DFT results

## Cd$_{4}$O$_{8}$SiSn (space group F-43m, #216)
r²SCAN results
ρ: 6.712 g/cm3
mean nearest-neighbor separation: 1.939 Å
lattice parameter along the a axis: 8.950 Å
average Cd-site bond length (6 nearest neighbors): 2.315 Å

## Br$_{4}$K$_{2}$NaRb (space group P2/m, #10)
rev-vdW-DF2 results
calculated E$_{gap}$: 3.93 eV

## MoPt (space group Pmma, #51)
AM05 results
lowest zone-center optical phonon frequency (negative if imaginary): 98.80 cm⁻¹

## Cu$_{2}$LaLuO$_{2}$Se$_{2}$ (space group P4mm, #99)
r²SCAN results
lattice parameter along the a axis: 3.933 Å
unit cell dimension c: 8.774 Å
ρ: 7.721 g/cm3
mean nearest-neighbor separation: 2.370 Å
shortest Lu–neighbor distance in the first coordination shell: 2.207 Å
longest Lu bond length in the first coordination shell: 2.207 Å

## BiNa$_{2}$O$_{4}$Y (space group P2/m, #10), 7.5 GPa
LDA results
mean atomic volume: 12.7 Å³ per atom

## BaGaInMg$_{2}$ (space group I4mm, #107)
r²SCAN results
formation energy per atom: -0.40 eV/atom

## Hg$_{2}$Mg$_{3}$S$_{2}$Te$_{3}$ (space group Imm2, #44)
PET-MAD-S 1.6 (machine-learned potential) results
bulk modulus B: 44 GPa

## Hf2TiZr6Ag3 (space group Cmmm), +3% biaxial strain in the (001) plane
r2SCAN+SOC results
calculated E$_{gap}$: 0.00 eV

## pyrite-type RuSe$_{2}$
PET-OMAD-S (machine-learned potential) results
bulk modulus B: 144 GPa

## Li$_{2}$MgSnTe$_{4}$ (space group P2/m, #10)
GGA-PBEsol results
lowest zone-center optical phonon frequency (negative if imaginary): 17.91 cm⁻¹

## BaFNaS (space group P4/nmm, #129), +3.6% [001] uniaxial strain
HSE06+BSE results
n at 589 nm including e–h interaction: 2.117

## Sc3VO4Br4 (space group Fmm2), at 3 GPa
DD-RSH-CAM results
magnetization M: 0.17 Bohr magnetons per atom

## BaCu$_{2}$Sn (space group R-3m, #166), fixed BaAu$_{2}$Sn cell
r²SCAN results
remark: doubtful
bare c-axis plasma frequency ω$_{p}$,c: 1.950 eV

## O$_{6}$Sc$_{2}$SnSr (space group R3, #146)
HSE results
calculated E$_{gap}$: 4.93 eV

## ScNi2Ge2 (space group I4/mmm)
LDA (VWN) results
DOS near E$_{F}$ (about ±0.2 eV): 0.770 states/eV per atom

## NaNbO$_{3}$ (space group P4mm, #99)
HSE results
ρ: 4.414 g/cm3
mean nearest-neighbor separation: 2.020 Å
lattice parameter along the a axis: 3.901 Å
unit cell dimension c: 4.052 Å
average Na-site bond length (4 nearest neighbors): 2.530 Å
observed: NaNbO3 (orthorhombic, Pbcm): density 4.55 g/cm³

## BrFRb (space group I4/mmm, #139)
PET-MAD-S 1.6 (machine-learned potential) results
formation energy per atom: -2.05 eV/atom

## La$_{4}$O$_{9}$Sr$_{3}$ (space group R3, #146)
BEEF-vdW results
mean atomic volume: 19.1 Å³ per atom

## AgCuGa2SeSTe2 (space group P1)
GGA-PBEsol results
polycrystalline shear modulus in the Voigt-Reuss-Hill approximation: 22.74 GPa
Young's modulus (Voigt–Reuss–Hill average): 60.47 GPa
frequency of the highest optical mode at Γ in the computed cell: 309.0 cm⁻¹
ΔE$_{mix}$ vs. C2 AgCuGa$_{2}$Se$_{2}$Te$_{2}$ and C2 AgCuGa$_{2}$S$_{2}$Te$_{2}$: -1.418 meV/atom
Voigt-Reuss-Hill Poisson ratio ν$_{VRH}$: 0.330
longitudinal acoustic velocity (polycrystalline average): 3.952 km/s

## MoZn7 (space group Fm-3m)
r²SCAN results
mean atomic volume: 14.3 Å³ per atom

## 27R-SiC (space group R3m), +2% uniaxial strain along [0001], other dimensions held
r2SCAN+D3(BJ) results
average high-frequency dielectric constant: 6.681
directionally averaged long-wavelength refractive index: 2.585
birefringence (n$_{e}$ − n$_{o}$): 0.076
observed: unstrained SiC (2H, P63mc): refractive index 2.6686 (at 500 nm); unstrained SiC (hexagonal (synthetic moissanite), P63mc): size of the birefringence 0.043 (single crystal, at 589 nm); unstrained SiC (phase not stated): electronic permittivity 6.52 (300 K)

## Hf$_{2}$Mo (space group Cmcm, #63)
AM05 results
DOS near E$_{F}$ (about ±0.2 eV): 1.135 states/eV per atom

## BIn$_{2}$NSb$_{2}$ (space group Cm, #8)
HSE results
calculated E$_{gap}$: 0.00 eV

## Mg2Ag4Si2Se5S3 (space group P1)
r²SCAN results
effective mass of electrons: 0.20 m0

## half-Heusler BiCuMg (space group F-43m, #216), 3 GPa
HISS results
mean atomic volume: 20.6 Å³ per atom

## Si$_{4}$TaTi$_{3}$ (space group Pm, #6)
WC results
formation energy per atom: -0.77 eV/atom

## BrCuI$_{5}$Na$_{2}$Y (space group P1, #1)
r2SCAN+D3(BJ)-ATM results
mean atomic volume: 35.6 Å³ per atom

## As$_{3}$Ga$_{5}$P$_{2}$ (space group Imm2, #44)
HSE results
calculated E$_{g}$^dir: 1.931 eV
observed: GaAs0.6P0.4 (alloy, F-43m): band gap 1.91 eV (300 K)

## AgF$_{6}$Ta (space group R-3m, #166)
TASK results
remark: doubtful
effective mass of electrons: 2.22 m0

## AlLiRh$_{2}$ (space group Fm-3m, #225)
PET-OMat-S (machine-learned potential) results
remark: without LO-TO splitting
highest-frequency Γ mode without LO–TO splitting: 441 cm⁻¹

## CdCu$_{2}$S$_{2}$SnTe$_{2}$ (space group Fmm2, #42), 1 GPa
PET-OMat-S (machine-learned potential) results
mean atomic volume: 25.6 Å³ per atom

## CaIr$_{2}$La (space group Fm-3m, #225)
mBEEF results
mean atomic volume: 21.0 Å³ per atom